Benchmark for TbRh2Ge2 (I4/mmm)

Lattice constant a. Calculations give 4.085 Å with PBEsol. Measurements give 4.114 Å (diffraction) and 4.118 Å (CeAl2Ga2 type).

Volume. Calculations give 17.13 Å³/atom with PBEsol, 17.79 Å³/atom with MACE-MPA-0 (machine-learned potential) and 17.4 Å³/atom with r²SCAN. In the lab it is 17.43 Å³/atom (diffraction).

Lattice constant c. Calculations give 10.27 Å with PBEsol. Experiment gives 10.3 Å (diffraction) and 10.28 Å (CeAl2Ga2 type).

Net moment. Calculations give 1.24 μB/atom with LDA+U, 1.255 μB/atom with MVS, 1.185 μB/atom with PBEsol, 1.169 μB/atom with PBEsol+SOC and 1.238 μB/atom with r²SCAN. Measurements give 1.76 μB (saturation moment per atom, in a saturating field, 1.5 K, extraction magnetometry).